C5H8N2S (Cmcm): theory against experiment

Volume. Calculations give 9.42 Å³/atom with r2SCAN+rVV10. In the lab it is 10.11 Å³/atom (296 K, diffraction).